Calculated properties

Task: estimate the hybrid DFT (HSE06) result for orthorhombic Sc4PAs3 (space group Cmmm, #65) (under uniaxial strain of -1.5% in the [010] direction).
Answer: density of states within about 0.2 eV of the Fermi level 0.081 states/eV per atom, energy relative to the unstrained cell 2.958 meV/atom and uniaxial stress, positive in tension -3.240 GPa

Q: What does DFT (LDA) give for tetragonal Ti2Rh (space group I4/mmm, #139) (-1% (100) biaxial strain)?
A: The density of states within about 0.2 eV of the Fermi level is 0.510 states/eV per atom and the mean Fermi velocity is 3.917 10⁵ m/s.

Task: estimate the optB88-vdW result for Au3AgBi2 (space group I4/mmm).
Answer: formation energy 0.12 eV/atom

Q: What does DFT (LDA) give for hexagonal-diamond Ge (space group P63/mmc, #194) (under uniaxial strain of -1% in the [1-100] direction)?
A: The lowest optical phonon at the zone centre (negative if imaginary) is 47.27 cm⁻¹.

Task: estimate the mTASK result for BeCdSe2 (space group P-4m2) (+1% biaxial strain in the (001) plane).
Answer: calculated smallest direct gap 3.284 eV

Q: What does DFT (r2SCAN) give for trigonal Tb2O2S (space group P-3m1, #164)?
A: The magnetic moment is 2.40 μB/atom.

Q: What does CAM-B3LYP give for ScInGa2N4 (space group P3m1) (at 1.5 GPa)?
A: The calculated band gap is 5.23 eV.

Task: estimate the hybrid DFT (HSE06) result for LuAs2O4Cl (space group P4/mmm).
Answer: formation energy -1.75 eV/atom

Q: What does DFT-PBEsol give for orthorhombic HgCd3Te4 (space group Amm2, #38)?
A: The volume is 34.2 Å³/atom.

Q: What does DFT-PBEsol give for tetragonal ZrNb2Mo (space group P4/mmm, #123)?
A: The elastic Debye temperature is 311.8 K.

Q: What does WC give for monoclinic Li2LaYSe4 (space group P2/m, #10)?
A: The volume is 23.7 Å³/atom.

Q: What does hybrid DFT (HSE06) give for tetragonal Ag3GeS4 (space group I-42m, #121)?
A: The formation energy is -0.19 eV/atom.

Task: estimate the DFT-PBEsol result for cubic CuNiCo4 (space group F-43m, #216).
Answer: density of states within about 0.2 eV of the Fermi level 1.454 states/eV per atom, spin polarisation near the Fermi level -75.21 %, shear modulus (Hill average) 75.32 GPa, Young's modulus (Hill average) 200.6 GPa, elastic constant C11 274.6 GPa and elastic constant C12 161.1 GPa

Task: estimate the DFT-PBEsol result for orthorhombic Rb2PdCl3Br (space group Amm2, #38).
Answer: shear modulus (Hill average) 7.26 GPa, Young's modulus (Hill average) 18.14 GPa, highest zone-centre vibration of the computed cell 329.4 cm⁻¹, Poisson's ratio (Hill average) 0.250, longitudinal speed of sound in a polycrystal 2.545 km/s and transverse speed of sound in a polycrystal 1.470 km/s

In experiments on LuTaO4 (P2/c), the volume is 11.92 Å³/atom (diffraction).
Task: estimate the MS0 result for M-type LuTaO4.
Answer: volume 11.9 Å³/atom

Q: What does vdW-DF2 give for hcp Fe?
A: The lowest optical phonon at the zone centre (negative if imaginary) is 216.1 cm⁻¹.

Task: estimate the PBEsol+D3 result for rhombohedral Ag3LuBr6 (space group R3, #146).
Answer: formation energy -1.12 eV/atom

Task: estimate the PET-MAD-S 1.6 (machine-learned potential) result for rhombohedral ZnAlPS (space group R3m, #160).
Answer: volume 20.0 Å³/atom

Q: What does DFT (r2SCAN) give for LaCd3Al2 (space group P6/mmm)?
A: The formation energy is -0.19 eV/atom.

Task: estimate the optB88-vdW result for trigonal HfSeTe (space group P-3m1, #164).
Answer: density of states within about 0.2 eV of the Fermi level 0.240 states/eV per atom

Q: What does DD-RSH-CAM give for tetragonal Cs3AuBr2 (space group I4/mmm, #139)?
A: The calculated smallest direct gap is 4.586 eV.

Task: estimate the hybrid DFT (HSE06) result for monoclinic Hg2ZnSeTe2 (space group Cm, #8).
Answer: calculated smallest direct gap 0.439 eV

Q: What does rVV10 give for trigonal Hf3S5Te (space group P31m, #157)?
A: The electron effective mass is 0.59 m_e.

Q: What does hybrid DFT (HSE06) give for orthorhombic TaPd5 (space group Cmmm, #65) (+2.4% (010) biaxial strain) (remark: without LO-TO splitting)?
A: The highest zone-center phonon is 209 cm-1.